{"compound": "rock-salt titanium carbide", "space_group": "Fm-3m", "method": "DFT (r2SCAN)", "volume per atom [Å³/atom]": 10, "experiment": "volume 10.13 Å³/atom (diffraction)"}
{"compound": "quartz (silica)", "space_group": "P3121", "method": "DFT (LDA)", "volume per atom [Å³/atom]": 12, "experiment": "volume 12.56 Å³/atom (diffraction)"}
{"compound": "rock-salt sodium bromide", "space_group": "Fm-3m", "method": "DFT-PBE", "volume per atom [Å³/atom]": 27, "experiment": "volume 26.65 Å³/atom (305 K, diffraction)"}
{"compound": "ordered Mg0.5Zn0.25Cd0.25WO4", "space_group": "C2", "method": "MACE-MPA-0 (machine-learned potential)", "volume per atom [Å³/atom]": 12}
{"compound": "4H-germanium", "method": "DFT (r2SCAN)", "volume per atom [Å³/atom]": 23, "experiment": "Ge (Fd-3m): volume 22.63 Å³/atom (298 K, diffraction)"}
{"compound": "CoNiPtSi6", "space_group": "Imm2", "method": "PW91", "volume per atom [Å³/atom]": 14}
{"compound": "AlBN2", "space_group": "Amm2", "method": "rev-vdW-DF2", "volume per atom [Å³/atom]": 11}
{"compound": "MnSbS2Br", "space_group": "C2/m", "method": "PET-OMat-S (machine-learned potential)", "volume per atom [Å³/atom]": 24, "experiment": "volume 23.38 Å³/atom (diffraction)"}